Relaxed structures from a DFT study of N on O's site in HfSiO4 (I41/amd)

They can include metastable forms and reference structures, such as a clean host or a free molecule. Learned potentials proposed many of the starting structures, and made any amorphous part.

A periodic cell (Hf16NO63Si16, charge -1), relaxed in r2SCAN with forces of up to 0.16 eV/Å left:
96
Lattice="6.5812 -6.5812 5.9708 6.5812 6.5812 5.9708 -6.5812 -6.5812 5.9708" pbc="T T T"
O -1.232 -1.676 2.67
O 1.231 -1.672 2.669
Si -0.001 -1.648 3.723
Hf 3.278 1.648 3.732
O 3.289 -2.857 4.141
O 3.292 -0.423 4.144
O 0.001 -2.861 4.815
O -0.002 -0.428 4.803
Hf 0.001 -4.936 5.223
Si 3.293 -1.642 5.22
O -4.481 -4.901 5.614
O -2.062 -4.942 5.648
O 2.062 -4.941 5.649
O 4.479 -4.897 5.612
O 2.073 1.644 5.648
O 4.504 1.643 5.635
O 2.074 -1.645 6.294
O 4.504 -1.639 6.305
Si -3.291 -4.934 6.716
Si 3.291 -4.934 6.716
Hf 6.581 -1.65 6.714
Hf 0 -1.647 6.705
Si 3.294 1.644 6.72
Hf 6.58 5.01 6.702
O 0.001 -6.16 7.138
N 6.575 -6.161 7.09
O -0.001 -3.724 7.13
O 6.581 0.423 7.138
O 6.582 2.856 7.125
O 6.583 -3.661 7.182
O -3.296 -6.152 7.795
O 3.297 -6.152 7.795
O -3.294 -3.716 7.795
O 3.294 -3.716 7.796
O 3.298 0.424 7.793
O 3.291 2.862 7.796
Hf -3.3 -8.226 8.205
Hf 3.301 -8.227 8.204
Si 0.001 -4.94 8.214
Si 6.579 -4.949 8.203
Hf 3.295 -1.643 8.207
Si 6.581 1.652 8.207
O -1.218 -8.236 8.628
O 1.219 -8.236 8.629
O -1.221 -1.666 8.6
O 1.221 -1.668 8.6
O 5.358 -1.629 8.636
O 7.804 -1.628 8.635
O -1.223 -4.939 9.283
O 1.224 -4.938 9.285
O 5.367 -4.895 9.321
O 7.794 -4.901 9.319
O 5.364 1.645 9.292
O 7.799 1.645 9.291
Si 0 -8.242 9.713
Hf 3.304 -4.933 9.703
Si 0 -1.674 9.675
Si 6.581 -1.639 9.706
Hf 3.283 1.65 9.703
Hf 9.88 1.65 9.706
O 3.291 -9.439 10.113
O 3.29 -7.005 10.116
O 3.295 -2.861 10.114
O 9.866 -2.861 10.113
O 3.288 -0.428 10.117
O 9.875 -0.428 10.116
O -0.001 -2.886 10.748
O 0.003 -0.44 10.716
O -0.001 -9.448 10.801
O 0 -7.007 10.775
O 6.583 -2.85 10.794
O 6.581 -0.423 10.787
Si 3.289 -8.224 11.191
Hf -0.001 -4.928 11.204
Hf 6.582 -4.929 11.19
Si 3.295 -1.646 11.195
Si 9.867 -1.646 11.194
Hf -0.002 -11.57 11.267
O 2.076 -4.939 11.607
O 4.508 -4.937 11.619
O 2.077 -8.219 12.275
O 4.507 -8.226 12.266
O 2.086 -1.662 12.273
O 11.077 -1.662 12.272
O 4.516 -1.641 12.272
O 8.648 -1.641 12.273
Si 3.288 -4.937 12.691
Hf 6.582 -1.65 12.697
O 6.582 -6.161 13.099
O 6.581 -3.724 13.107
O 3.283 -6.158 13.764
O 3.291 -3.72 13.767
Hf 3.287 -8.227 14.179
Si 6.581 -4.947 14.189
O 5.35 -4.951 15.244
O 7.813 -4.95 15.243

A periodic cell (Hf16NO63Si16, charge +1), relaxed in r2SCAN with forces of up to 0.36 eV/Å left:
96
Lattice="6.5812 -6.5812 5.9708 6.5812 6.5812 5.9708 -6.5812 -6.5812 5.9708" pbc="T T T"
O 1.173 -1.537 2.604
O -1.251 -1.689 2.668
Si -0.018 -1.622 3.72
Hf 3.267 1.633 3.713
O 3.325 -2.892 4.126
O 3.276 -0.449 4.132
O 0.057 -2.857 4.784
O -0.042 -0.417 4.816
Hf 0.014 -4.921 5.232
Si 3.296 -1.671 5.21
O -4.453 -4.974 5.637
O 2.414 -4.966 5.574
O -2.024 -4.926 5.636
O 2.043 1.633 5.619
O 4.479 1.64 5.608
O 4.963 -5.408 6.231
O 2.082 -1.661 6.292
O 4.515 -1.666 6.29
Si -3.236 -4.94 6.717
Hf 0.007 -1.635 6.707
Hf 6.591 -1.596 6.716
Si 3.266 1.627 6.693
Hf 6.539 4.931 6.678
Si 3.4 -5.044 6.84
N 6.104 -6.029 7.034
O 0.061 -6.131 7.112
O 0.055 -3.726 7.093
O 6.664 -3.623 7.142
O 6.564 0.457 7.122
O 6.56 2.879 7.125
O -3.259 -6.156 7.787
O 3.365 -3.752 7.795
O -3.289 -3.73 7.792
O 3.293 0.413 7.776
O 3.275 2.834 7.782
O 3.182 -6.202 7.916
Hf 3.273 -8.273 8.232
Hf -3.299 -8.21 8.194
Si 0.01 -4.921 8.202
Si 6.494 -4.808 8.228
Hf 3.301 -1.661 8.197
Si 6.556 1.666 8.2
O -1.228 -8.197 8.609
O 1.202 -8.243 8.619
O -1.207 -1.657 8.61
O 1.226 -1.656 8.599
O 5.371 -1.628 8.627
O 7.812 -1.585 8.634
O 7.759 -5.007 9.223
O -1.23 -4.927 9.256
O 1.199 -4.893 9.303
O 5.362 1.659 9.295
O 7.775 1.654 9.289
O 5.327 -4.79 9.351
Hf 9.812 1.628 9.573
Si -0.015 -8.208 9.692
Si 0.014 -1.637 9.683
Si 6.591 -1.618 9.704
Hf 3.314 1.629 9.668
Hf 3.257 -4.944 9.754
O 3.265 -9.472 10.122
O 3.256 -2.856 10.114
O 9.839 -2.866 10.1
O 3.298 -0.422 10.1
O 9.926 -0.425 10.099
O 3.299 -7.024 10.157
O 0.049 -0.413 10.749
O -0.015 -9.426 10.772
O -0.003 -6.99 10.769
O -0.019 -2.846 10.775
O 6.608 -2.841 10.783
O 6.589 -0.4 10.786
Hf 0.156 -11.471 11.149
Si 3.293 -8.253 11.205
Hf -0.032 -4.918 11.178
Hf 6.55 -4.922 11.202
Si 3.275 -1.635 11.185
Si 9.858 -1.647 11.181
O 2.041 -4.936 11.604
O 4.482 -4.936 11.619
O 4.515 -8.278 12.277
O 2.077 -8.235 12.282
O 11.062 -1.673 12.271
O 2.058 -1.607 12.267
O 4.495 -1.643 12.264
O 8.645 -1.634 12.266
Si 3.257 -4.938 12.665
Hf 6.579 -1.64 12.684
O 6.533 -6.146 13.124
O 6.527 -3.716 13.112
O 3.271 -6.154 13.744
O 3.244 -3.719 13.741
Hf 3.297 -8.249 14.175
Si 6.538 -4.927 14.197
O 7.799 -4.924 15.232
O 5.343 -4.915 15.339

A periodic cell (Hf16NO63Si16, charge +1, atomic moments summing to 1.4 μB), relaxed in r2SCAN with forces of up to 0.18 eV/Å left:
96
Lattice="6.5812 -6.5812 5.9708 6.5812 6.5812 5.9708 -6.5812 -6.5812 5.9708" pbc="T T T"
O -1.212 -1.653 2.641
O 1.212 -1.653 2.641
Si 0 -1.637 3.732
Hf 3.309 1.647 3.739
O 3.301 -2.87 4.145
O 3.288 -0.432 4.144
O 0 -2.857 4.804
O 0 -0.411 4.796
Hf 0 -4.928 5.232
Si 3.29 -1.649 5.223
O -2.098 -4.933 5.631
O 2.098 -4.934 5.631
O 4.516 1.64 5.636
O -4.558 -4.977 5.664
O 4.558 -4.977 5.665
O 2.08 1.645 5.65
O 4.513 -1.652 6.296
O 2.074 -1.644 6.303
Si -3.31 -4.941 6.717
Si 3.31 -4.941 6.717
Hf 0.001 -1.641 6.716
Hf 6.581 -1.638 6.711
Si 3.3 1.642 6.72
Hf 6.581 4.792 6.683
O 0 -6.139 7.117
O 6.582 -3.761 7.085
O 0 -3.71 7.126
O 6.582 0.398 7.13
O 6.582 2.804 7.127
N 6.582 -6.289 7.382
O -3.314 -6.153 7.801
O 3.314 -6.153 7.801
O -3.296 -3.722 7.791
O 3.296 -3.721 7.791
O 3.303 0.428 7.8
O 3.308 2.859 7.798
Hf -3.284 -8.227 8.206
Hf 3.284 -8.227 8.205
Si 0 -4.927 8.201
Hf 3.288 -1.651 8.208
Si 6.582 1.599 8.22
Si 6.582 -4.796 8.306
O -1.217 -8.211 8.609
O 1.217 -8.211 8.609
O 5.369 -1.662 8.617
O 7.793 -1.662 8.616
O -1.214 -1.623 8.628
O 1.215 -1.622 8.628
O -1.213 -4.94 9.282
O 1.213 -4.939 9.283
O 5.35 -4.855 9.326
O 7.813 -4.855 9.326
O 5.367 1.63 9.293
O 7.796 1.631 9.293
Si 0 -8.204 9.679
Hf 3.272 -4.934 9.709
Si 0 -1.621 9.706
Si 6.581 -1.639 9.702
Hf 3.305 1.636 9.696
Hf 9.857 1.636 9.697
O 3.281 -9.45 10.116
O 3.295 -7.013 10.114
O 3.279 -2.862 10.114
O 9.884 -2.863 10.114
O 3.29 -0.429 10.114
O 9.874 -0.429 10.113
O 0 -9.428 10.749
O 0 -7.009 10.776
O 0 -2.866 10.765
O 6.581 -2.848 10.79
O 0 -0.41 10.809
O 6.581 -0.418 10.774
Hf 0 -11.461 11.084
Si 3.291 -8.23 11.194
Hf 0 -4.961 11.174
Hf 6.582 -4.922 11.229
Si 3.287 -1.646 11.191
Si 9.877 -1.646 11.191
O 2.065 -4.942 11.607
O 4.501 -4.936 11.621
O 2.068 -8.234 12.267
O 4.507 -8.226 12.274
O 2.064 -1.656 12.266
O 11.099 -1.656 12.266
O 4.5 -1.643 12.273
O 8.663 -1.643 12.273
Si 3.281 -4.939 12.69
Hf 6.582 -1.627 12.67
O 6.581 -6.145 13.093
O 6.582 -3.706 13.091
O 3.278 -6.154 13.771
O 3.273 -3.722 13.769
Hf 3.293 -8.233 14.179
Si 6.581 -4.925 14.155
O 5.368 -4.917 15.239
O 7.795 -4.917 15.24

A periodic cell (Hf16NO63Si16, charge +3, atomic moments summing to 1.5 μB), relaxed in r2SCAN with forces of up to 0.84 eV/Å left:
96
Lattice="6.5812 -6.5812 5.9708 6.5812 6.5812 5.9708 -6.5812 -6.5812 5.9708" pbc="T T T"
O -1.224 -1.704 2.646
O 1.193 -1.566 2.624
Si -0.007 -1.63 3.738
Hf 3.402 1.587 3.859
O 3.273 -2.886 4.124
O 3.272 -0.456 4.191
O 0.006 -2.862 4.798
O -0.003 -0.415 4.824
Hf 0.027 -4.927 5.22
Si 3.266 -1.692 5.238
O -2.276 -4.928 5.574
O 2.06 -4.922 5.616
O 4.493 -4.945 5.634
O 2.131 1.625 5.659
O 4.566 1.636 5.656
O 2.062 -1.698 6.334
O 4.497 -1.685 6.294
O -4.936 -5.318 6.372
Si 3.258 -4.948 6.707
Hf -0.005 -1.633 6.735
Hf 6.546 -1.529 6.673
Si 3.345 1.626 6.721
Hf 6.568 4.834 6.744
Si -3.297 -5.117 6.763
O -0.047 -6.126 7.103
O -0.031 -3.711 7.103
O 6.619 -3.575 7.064
O 6.62 0.474 7.103
O 6.622 2.864 7.117
O -3.727 -3.798 7.721
O 3.211 -6.175 7.765
Si 7.724 -4.446 7.803
O 3.311 -3.755 7.81
O 3.333 0.413 7.79
O 3.334 2.845 7.784
O -3.055 -6.184 7.915
N 6.055 -5.773 8.015
Hf -3.272 -8.279 8.212
Hf 3.264 -8.232 8.186
Si -0.008 -4.915 8.187
Hf 3.275 -1.673 8.215
Si 6.625 1.654 8.204
O -1.216 -8.235 8.591
O 1.212 -8.178 8.584
O 7.793 -1.67 8.615
O -1.224 -1.589 8.645
O 5.347 -1.574 8.604
O 1.199 -1.585 8.666
O 5.396 -5.342 8.985
O 1.212 -4.93 9.269
O 7.907 -4.851 9.345
O -1.199 -4.834 9.286
O 7.827 1.648 9.277
O 5.409 1.653 9.282
Hf 3.38 1.633 9.569
Si -0.002 -8.174 9.658
Hf 3.223 -4.968 9.66
Si 6.558 -1.648 9.684
Hf 9.861 1.638 9.659
Si -0.018 -1.567 9.752
O 3.201 -9.502 10.13
O 3.316 -7.044 10.089
O 3.293 -2.864 10.093
O 9.924 -2.871 10.068
O 3.233 -0.393 10.148
O 9.863 -0.424 10.097
O 0.004 -9.399 10.724
O -0.03 -6.959 10.74
O 6.521 -2.906 10.722
O 0.009 -2.819 10.801
O 6.582 -0.434 10.775
O -0.051 -0.371 10.908
Hf -0.146 -11.402 11.094
Si 3.272 -8.257 11.184
Hf 0.056 -4.899 11.172
Hf 6.668 -4.938 11.232
Si 3.274 -1.652 11.188
Si 9.879 -1.662 11.167
O 4.562 -4.943 11.498
O 2.119 -4.939 11.569
O 8.65 -1.695 12.232
O 4.478 -8.307 12.293
O 2.053 -8.172 12.257
O 4.501 -1.653 12.256
O 2.07 -1.637 12.295
O 11.085 -1.638 12.274
Si 3.363 -4.935 12.621
Hf 6.573 -1.636 12.658
O 6.638 -6.132 13.113
O 6.66 -3.718 13.094
O 3.343 -6.142 13.725
O 3.336 -3.736 13.722
Hf 3.284 -8.153 14.167
Si 6.649 -4.917 14.19
O 5.388 -4.905 15.231
O 7.823 -4.929 15.354

A periodic cell (Hf16NO63Si16, atomic moments summing to 0.7 μB), relaxed in r2SCAN with forces of up to 0.33 eV/Å left:
96
Lattice="6.5812 -6.5812 5.9708 6.5812 6.5812 5.9708 -6.5812 -6.5812 5.9708" pbc="T T T"
O -1.224 -1.667 2.651
O 1.224 -1.666 2.652
Si 0 -1.641 3.721
Hf 3.295 1.65 3.736
O 3.301 -2.865 4.149
O 3.288 -0.426 4.143
O 0 -2.856 4.808
O -0.001 -0.417 4.796
Hf 0 -4.931 5.227
Si 3.292 -1.643 5.223
O -2.079 -4.933 5.637
O 2.078 -4.934 5.638
O 2.074 1.646 5.644
O 4.509 1.645 5.637
O -4.518 -4.944 5.654
O 4.518 -4.942 5.655
O 2.073 -1.641 6.297
O 4.507 -1.637 6.304
Si -3.29 -4.935 6.722
Si 3.29 -4.935 6.723
Hf 0 -1.646 6.707
Hf 6.581 -1.631 6.712
Si 3.293 1.647 6.718
Hf 6.58 4.897 6.691
O 0 -6.151 7.13
N 6.58 -6.162 7.124
O 0 -3.719 7.125
O 6.581 0.424 7.133
O 6.582 2.843 7.129
O 6.582 -3.666 7.151
O -3.296 -6.152 7.8
O 3.296 -6.152 7.801
O -3.29 -3.715 7.796
O 3.288 -3.714 7.797
O 3.295 0.43 7.797
O 3.297 2.865 7.796
Hf -3.291 -8.226 8.21
Hf 3.291 -8.226 8.21
Si 0 -4.934 8.208
Si 6.58 -4.874 8.237
Hf 3.292 -1.643 8.207
Si 6.581 1.636 8.215
O -1.218 -8.226 8.622
O 1.218 -8.225 8.622
O -1.22 -1.658 8.607
O 1.219 -1.657 8.607
O 5.36 -1.632 8.631
O 7.802 -1.632 8.631
O -1.219 -4.936 9.285
O 1.218 -4.936 9.285
O 5.356 -4.886 9.307
O 7.805 -4.89 9.306
O 5.364 1.644 9.293
O 7.799 1.644 9.293
Si 0 -8.228 9.701
Hf 3.286 -4.931 9.706
Si 0 -1.656 9.683
Si 6.581 -1.636 9.705
Hf 3.291 1.646 9.7
Hf 9.873 1.645 9.701
O 3.28 -9.447 10.12
O 3.294 -7.007 10.114
O 3.286 -2.859 10.117
O 9.875 -2.859 10.117
O 3.286 -0.423 10.116
O 9.877 -0.423 10.116
O 0 -0.436 10.746
O 0 -9.438 10.785
O 0 -7.003 10.774
O 0 -2.877 10.761
O 6.582 -2.853 10.789
O 6.581 -0.42 10.786
Hf -0.001 -11.521 11.19
Si 3.289 -8.224 11.193
Hf -0.001 -4.941 11.191
Hf 6.581 -4.929 11.207
Si 3.292 -1.641 11.194
Si 9.871 -1.641 11.193
O 2.072 -4.937 11.608
O 4.507 -4.935 11.616
O 2.074 -8.218 12.275
O 4.508 -8.223 12.268
O 2.072 -1.64 12.27
O 4.507 -1.641 12.274
O 8.656 -1.64 12.275
O 11.091 -1.641 12.27
Si 3.287 -4.935 12.69
Hf 6.582 -1.641 12.689
O 6.581 -6.154 13.1
O 6.582 -3.718 13.103
O 3.286 -6.152 13.768
O 3.283 -3.716 13.767
Hf 3.289 -8.225 14.179
Si 6.581 -4.938 14.182
O 5.358 -4.937 15.252
O 7.805 -4.937 15.252

A periodic cell (Hf16NO63Si16, charge +2, atomic moments summing to 0.8 μB), relaxed in r2SCAN with forces of up to 0.13 eV/Å left:
96
Lattice="6.5812 -6.5812 5.9708 6.5812 6.5812 5.9708 -6.5812 -6.5812 5.9708" pbc="T T T"
O -1.234 -1.614 2.644
O 1.179 -1.556 2.602
Si -0.007 -1.609 3.724
Hf 3.273 1.633 3.714
O 3.331 -2.895 4.123
O 3.272 -0.449 4.131
O 0.032 -2.854 4.772
O -0.028 -0.409 4.821
Hf -0.002 -4.917 5.233
Si 3.297 -1.673 5.208
O -4.476 -4.981 5.633
O 2.418 -4.959 5.566
O -2.041 -4.928 5.627
O 2.043 1.642 5.622
O 4.482 1.639 5.606
O 4.967 -5.48 6.284
O 2.083 -1.667 6.294
O 4.521 -1.674 6.285
Si -3.247 -4.941 6.715
Hf 0.008 -1.631 6.715
Hf 6.592 -1.599 6.713
Si 3.269 1.63 6.689
Hf 6.557 4.863 6.684
Si 3.352 -5.032 6.856
O 0.057 -6.121 7.103
N 5.951 -6.071 7.139
O 0.048 -3.715 7.091
O 6.668 -3.711 7.081
O 6.567 0.44 7.118
O 6.554 2.857 7.125
O -3.277 -6.155 7.783
O -3.293 -3.73 7.787
O 3.364 -3.744 7.799
O 3.296 0.418 7.774
O 3.291 2.837 7.782
O 3.157 -6.2 7.918
Hf 3.26 -8.272 8.225
Hf -3.294 -8.209 8.191
Si 0.002 -4.913 8.196
Hf 3.295 -1.654 8.197
Si 6.557 1.643 8.199
Si 6.487 -4.766 8.28
O -1.228 -8.18 8.599
O 1.202 -8.236 8.612
O 5.378 -1.652 8.612
O -1.203 -1.63 8.627
O 1.224 -1.627 8.613
O 7.805 -1.616 8.618
O 7.755 -4.998 9.23
O -1.234 -4.927 9.254
O 1.189 -4.887 9.3
O 5.364 1.648 9.29
O 7.769 1.649 9.291
O 5.308 -4.785 9.362
Hf 9.799 1.629 9.563
Si -0.018 -8.184 9.676
Si 0.016 -1.608 9.702
Si 6.592 -1.624 9.7
Hf 3.332 1.625 9.657
Hf 3.233 -4.941 9.765
O 3.282 -9.47 10.114
O 3.254 -2.854 10.113
O 9.845 -2.867 10.097
O 3.3 -0.42 10.098
O 9.92 -0.421 10.1
O 3.291 -7.025 10.156
O -0.018 -9.419 10.744
O -0.001 -6.991 10.773
O -0.014 -2.834 10.78
O 6.604 -2.844 10.78
O 0.058 -0.384 10.793
O 6.59 -0.399 10.773
Hf 0.177 -11.419 11.061
Si 3.296 -8.254 11.205
Hf -0.04 -4.926 11.16
Hf 6.55 -4.92 11.226
Si 3.277 -1.634 11.184
Si 9.862 -1.648 11.179
O 2.03 -4.932 11.604
O 4.475 -4.94 11.619
O 2.071 -8.255 12.273
O 4.513 -8.269 12.284
O 11.073 -1.673 12.268
O 2.056 -1.613 12.264
O 4.496 -1.638 12.261
O 8.649 -1.639 12.264
Si 3.25 -4.939 12.664
Hf 6.577 -1.626 12.671
O 6.532 -6.138 13.119
O 6.516 -3.704 13.106
O 3.255 -6.155 13.741
O 3.239 -3.721 13.74
Hf 3.303 -8.252 14.178
Si 6.527 -4.916 14.177
O 7.796 -4.894 15.213
O 5.351 -4.913 15.339

A periodic cell (Hf16NO63Si16, charge +5), relaxed in r2SCAN with forces of up to 0.66 eV/Å left:
96
Lattice="6.5812 -6.5812 5.9708 6.5812 6.5812 5.9708 -6.5812 -6.5812 5.9708" pbc="T T T"
O 1.165 -1.567 2.626
O -1.231 -1.592 2.654
Si -0.027 -1.631 3.756
Hf 3.428 1.57 3.796
O 3.231 -2.884 4.117
O 3.18 -0.446 4.148
O -0.039 -2.878 4.795
O 0.014 -0.42 4.859
Hf 0.029 -4.965 5.186
Si 3.145 -1.68 5.197
O 2.081 1.638 5.535
O -2.159 -4.983 5.559
O 4.526 1.573 5.63
O 4.509 -4.991 5.673
O 2.077 -4.941 5.66
O -4.742 -4.774 6.165
O 1.995 -1.726 6.333
O 4.37 -1.639 6.263
Hf 6.301 -1.499 6.525
Si -3.211 -5.063 6.736
Hf -0.011 -1.666 6.749
Si 3.271 1.612 6.668
Si 3.288 -4.97 6.751
Hf 6.567 4.781 6.77
O 6.496 -3.539 6.945
O -0.025 -6.142 7.066
O -0.063 -3.717 7.114
O 6.677 0.408 7.108
O 6.576 2.815 7.125
Si 8.078 -3.489 7.407
O 3.29 2.824 7.748
O 3.348 -3.77 7.85
O -3.39 -3.731 7.813
O 3.247 0.399 7.751
O -3.168 -6.176 7.864
O 3.289 -6.174 7.856
Hf -3.295 -8.286 8.18
Hf 3.255 -8.259 8.208
Si -0.011 -4.941 8.165
Hf 3.251 -1.686 8.23
Si 6.623 1.597 8.205
N 6.517 -5.31 8.359
O -1.252 -8.166 8.545
O 1.196 -8.184 8.569
O 7.856 -2.128 8.579
O 5.386 -1.609 8.557
O 1.224 -1.603 8.687
O -1.159 -1.55 8.71
O 7.695 -4.763 8.764
O 5.706 -5.274 9.265
O -1.207 -4.903 9.274
O 1.189 -4.936 9.27
O 5.394 1.578 9.253
O 7.816 1.639 9.292
Si -0.039 -8.159 9.6
Hf 3.367 1.601 9.554
Hf 3.158 -4.987 9.708
Si 6.569 -1.79 9.653
Hf 9.845 1.649 9.713
Si 0.057 -1.548 9.814
O 3.288 -9.53 10.102
O 3.294 -2.889 10.104
O 9.96 -2.894 10.121
O 9.855 -0.451 10.13
O 3.236 -0.42 10.125
O 3.168 -7.082 10.208
O -0.112 -9.377 10.655
O -0.05 -6.958 10.712
O 6.499 -2.994 10.742
O 6.695 -0.528 10.681
O 0.007 -2.83 10.814
O 0.027 -0.366 10.982
Hf -0.124 -11.384 11.126
Si 3.254 -8.353 11.219
Hf 0.019 -4.894 11.169
Si 3.276 -1.665 11.184
Si 9.887 -1.685 11.218
Hf 6.563 -4.962 11.413
O 4.488 -4.994 11.541
O 2.058 -4.924 11.59
O 4.509 -1.654 12.233
O 1.983 -8.632 12.315
O 4.444 -8.26 12.337
O 8.655 -1.711 12.265
O 2.071 -1.649 12.295
O 11.098 -1.637 12.304
Hf 6.574 -1.641 12.639
Si 3.288 -4.955 12.657
O 6.61 -6.147 13.176
O 6.608 -3.729 13.155
O 3.238 -6.183 13.738
O 3.316 -3.758 13.747
Hf 3.473 -8.114 14.295
Si 6.616 -4.928 14.256
O 5.35 -4.95 15.274
O 7.807 -4.923 15.375

A periodic cell (Hf16NO63Si16, charge +4, atomic moments summing to 0.7 μB), relaxed in r2SCAN with forces of up to 0.73 eV/Å left:
96
Lattice="6.5812 -6.5812 5.9708 6.5812 6.5812 5.9708 -6.5812 -6.5812 5.9708" pbc="T T T"
O -1.214 -1.56 2.649
O 1.187 -1.617 2.6
Si 0.024 -1.621 3.742
Hf 3.377 1.543 3.872
O 3.271 -2.883 4.114
O 3.24 -0.467 4.172
O 0.001 -2.845 4.796
O 0.039 -0.39 4.8
Hf 0.023 -4.916 5.215
Si 3.245 -1.701 5.224
O -4.566 -5.109 5.645
O 2.101 -4.908 5.611
O 4.566 -4.967 5.683
O -2.09 -4.894 5.669
O 2.12 1.63 5.694
O 4.543 1.596 5.673
O 2.06 -1.694 6.333
O 4.479 -1.689 6.275
Hf 6.489 -1.564 6.58
Si -3.327 -5.053 6.674
Si 3.297 -4.954 6.71
Hf 0.02 -1.638 6.729
Hf 6.574 4.77 6.726
Si 3.335 1.624 6.771
O -0.011 -6.133 7.094
O -0.006 -3.692 7.126
O 6.76 -3.742 7.054
O 6.629 0.396 7.143
O 6.557 2.812 7.131
O -3.679 -3.718 7.697
O 3.187 -6.176 7.784
O 3.334 -3.763 7.831
O 3.321 0.406 7.826
O 3.341 2.846 7.83
O -3.274 -6.135 7.858
N 5.782 -6.002 8.104
Hf -3.291 -8.252 8.185
Hf 3.234 -8.253 8.205
Si -0.042 -4.922 8.176
Si 7.872 -3.67 8.198
Hf 3.272 -1.66 8.226
Si 6.592 1.602 8.23
O 5.389 -1.629 8.546
O -1.239 -8.191 8.588
O 1.192 -8.2 8.586
O 7.795 -2.052 8.686
O -1.176 -1.575 8.658
O 1.224 -1.588 8.675
O 5.394 -5.365 9.012
O -1.252 -4.888 9.26
O 1.149 -4.935 9.293
O 5.385 1.621 9.312
O 7.822 1.64 9.275
O 7.86 -4.746 9.372
Si -0.026 -8.18 9.647
Hf 3.122 -4.953 9.68
Si 6.473 -1.689 9.729
Hf 3.312 1.627 9.702
Hf 9.87 1.658 9.686
Si 0.027 -1.577 9.773
O 3.242 -9.454 10.144
O 3.277 -7.014 10.109
O 3.295 -2.884 10.106
O 9.955 -2.885 10.063
O 3.321 -0.445 10.113
O 9.849 -0.447 10.091
O -0.025 -9.391 10.732
O -0.046 -6.974 10.742
O 6.638 -0.452 10.732
O -0.001 -2.85 10.795
O 6.412 -2.924 10.758
O -0.014 -0.402 10.938
Hf -0.002 -11.427 11.077
Si 3.262 -8.223 11.208
Hf 0.012 -4.923 11.189
Si 3.281 -1.662 11.188
Si 9.879 -1.684 11.177
Hf 6.66 -4.938 11.288
O 4.529 -4.959 11.488
O 2.074 -4.927 11.598
O 8.639 -1.727 12.23
O 2.048 -8.163 12.309
O 4.496 -8.242 12.298
O 2.057 -1.654 12.269
O 11.082 -1.654 12.285
O 4.494 -1.62 12.267
Si 3.344 -4.914 12.624
Hf 6.564 -1.63 12.677
O 6.589 -6.14 13.103
O 6.59 -3.714 13.092
O 3.334 -6.12 13.738
O 3.341 -3.716 13.72
Hf 3.437 -8.086 14.178
Si 6.59 -4.921 14.173
O 5.375 -4.929 15.255
O 7.801 -4.913 15.255

A periodic cell (Hf16NO63Si16, charge +5), relaxed in r2SCAN with forces of up to 0.77 eV/Å left:
96
Lattice="6.5812 -6.5812 5.9708 6.5812 6.5812 5.9708 -6.5812 -6.5812 5.9708" pbc="T T T"
O -1.226 -1.631 2.63
O 1.178 -1.566 2.6
Si -0.01 -1.597 3.726
Hf 3.363 1.533 3.877
O 3.301 -2.913 4.101
O 3.251 -0.482 4.171
O 0.036 -2.83 4.792
O -0.014 -0.366 4.797
Hf 0.03 -4.9 5.211
Si 3.252 -1.724 5.217
O 2.278 -4.917 5.527
O -4.479 -5.105 5.626
O -2.034 -4.88 5.688
O 2.108 1.62 5.702
O 4.528 1.593 5.663
O 4.83 -5.232 6.343
O 2.065 -1.681 6.323
O 4.482 -1.75 6.278
Hf 6.495 -1.557 6.576
Si -3.266 -5.038 6.694
Hf 0.03 -1.635 6.723
Hf 6.567 4.775 6.739
Si 3.172 -4.986 6.835
Si 3.329 1.616 6.769
O 6.857 -3.702 7.022
O 0.032 -6.12 7.088
O 0.055 -3.7 7.112
O 6.6 0.398 7.139
O 6.55 2.81 7.115
N 5.684 -5.693 7.444
O -3.654 -3.722 7.725
O 3.338 0.401 7.825
O 3.339 2.833 7.829
O 2.988 -6.201 7.858
O -3.269 -6.131 7.863
O 3.233 -3.757 7.86
Hf 3.241 -8.288 8.226
Hf -3.295 -8.23 8.177
Si -0.044 -4.917 8.18
Si 7.898 -3.649 8.23
Hf 3.271 -1.65 8.235
Si 6.558 1.608 8.211
O 5.296 -5.464 8.529
O -1.245 -8.176 8.587
O 1.188 -8.238 8.595
O 5.399 -1.654 8.551
O 7.812 -2.04 8.714
O -1.163 -1.591 8.655
O 1.233 -1.575 8.673
O -1.275 -4.88 9.24
O 7.797 1.644 9.249
O 1.117 -4.917 9.327
O 5.384 1.635 9.324
O 7.808 -4.759 9.367
Hf 9.803 1.663 9.528
Si -0.034 -8.191 9.648
Hf 3.083 -4.968 9.717
Si 6.477 -1.684 9.744
Hf 3.341 1.62 9.692
Si 0.038 -1.576 9.773
O 3.297 -7.029 10.125
O 3.292 -2.886 10.117
O 9.951 -2.874 10.07
O 3.334 -0.444 10.113
O 9.882 -0.417 10.079
O 3.232 -9.474 10.157
O -0.039 -9.412 10.73
O -0.05 -6.983 10.745
O 6.644 -0.433 10.731
O 6.418 -2.917 10.782
O -0.01 -2.841 10.8
O 0.013 -0.384 10.925
Hf 0.171 -11.431 11.077
Si 3.268 -8.239 11.219
Hf -0.01 -4.915 11.183
Si 3.284 -1.659 11.193
Si 9.875 -1.662 11.174
Hf 6.661 -4.935 11.321
O 4.525 -4.956 11.432
O 2.062 -4.943 11.595
O 8.635 -1.727 12.225
O 4.504 -8.28 12.307
O 2.058 -8.163 12.322
O 2.059 -1.645 12.275
O 4.496 -1.605 12.273
O 11.073 -1.599 12.29
Si 3.353 -4.919 12.578
Hf 6.568 -1.629 12.69
O 6.539 -6.137 13.135
O 6.528 -3.721 13.129
O 3.361 -6.122 13.696
O 3.341 -3.723 13.682
Hf 3.462 -8.102 14.182
Si 6.537 -4.925 14.216
O 7.802 -4.914 15.25
O 5.359 -4.942 15.372
